{"compound": "Y2Te5", "space_group": "P4/nmm", "method": "r2SCAN", "heat of formation [eV per atom]": -1.2}
{"compound": "Sn5AuSe4", "space_group": "I4/m", "system": "(1 1 0) slab, slab: large", "method": "the study of adsorption in HSE06 (starting from r2SCAN+rVV10's structures)", "energy of adsorption of CO from the Heyd–Scuseria–Ernzerhof (HSE06) functional [eV]": -0.04}
{"compound": "HgAg2SI2", "space_group": "Cmc21", "method": "an optimally tuned hybrid with spin-orbit coupling", "calculated VBM–CBM gap [eV]": 3.1}
{"compound": "CdSr8Ba23O32", "space_group": "P4/mmm", "method": "r2SCAN0", "calculated VBM–CBM gap [eV]": 4.4}
{"compound": "Ta4C3", "space_group": "R3m", "system": "(10-11) slab", "method": "r2SCAN", "surface energy σ [J/m^2]": 2.7}
{"compound": "SnMgCu2Te4", "space_group": "I-42m", "system": "point defect H_i", "method": "r2SCAN+rVV10, against HSE06's band edges", "depth of the deepest CTL from the closest band edge [eV]": 0.38, "EC − ED [eV]": 0.38, "acceptor CTL w.r.t. VBM [eV]": 0.55, "E_f(H_i⁺, EF = E_VBM) [eV]": 1.28}
{"compound": "ScZr3O", "space_group": "Pm-3m", "system": "interstitial Si", "method": "r2SCAN", "binding energy for single-Si insertion [eV]": -0.72, "V(host + one Si atom) − V(host) [Å3]": 21.0, "Δμ_tot of the cell upon incorporation of a single Si atom [μB]": 0.00}
{"compound": "ZnTe", "space_group": "F-43m", "method": "HSEsol", "calculated VBM–CBM gap [eV]": 2.2, "lab value": "band gap = 2.39 eV (2 K)"}
{"compound": "orthorhombic PbSrO3", "space_group": "Pnma", "method": "r2SCAN", "heat of formation [eV per atom]": -1.9, "lab value": "formation enthalpy = -949.4 kJ/mol (powder, 298.15 K, isoperibol solution calorimetry in 6M HCl)"}
{"compound": "AlHf2Si2", "space_group": "P4/mbm", "method": "r2SCAN+rVV10", "mean specific surface energy of the Wulff polyhedron [J/m^2]": 1.61, "equilibrium crystal shape (ECS) flatness": 1, "elongation of the equilibrium crystal shape": 1.16, "equilibrium crystal shape (ECS) sphericity Ψ": 0.95, "5 nm particle formation energy [eV per atom]": -0.383}
{"compound": "ZnCd3Te4", "space_group": "I-42m", "system": "point defect Na_i", "method": "the study of a defect (r2SCAN, against HSE06's band edges)", "ΔEf of the defect at midgap under optimal growth conditions for its formation [eV]": 0.27, "formation energy of the interstitial with the Fermi level at midgap, referenced to the pure element [eV]": -0.89}
{"compound": "Ir2CaGe2", "space_group": "I4/mmm", "system": "(0 0 1) slab", "method": "r2SCAN", "work function φ [eV]": 2.3}
{"compound": "Mg2HgZnS4", "space_group": "I-42m", "method": "r2SCANh", "total magnetic moment per atom [μ_B/atom]": 0.0}
{"compound": "Sn5Te6", "space_group": "C2/m", "method": "r2SCAN+rVV10", "ρ [g/cm^3]": 6.38, "energy above the lowest-energy combination of other phases [meV atom⁻¹]": 16, "cohesive energy [eV per atom]": 3.19, "density of states at the Fermi level [per eV per atom]": 0.45}
{"compound": "BeSiAsP", "space_group": "I212121", "system": "(0 1 3) slab", "method": "r2SCAN+rVV10", "surface energy σ [J/m^2]": 1.3}
{"compound": "bcc SF6", "space_group": "Im-3m", "method": "r2SCAN", "heat of formation [eV per atom]": -1.9}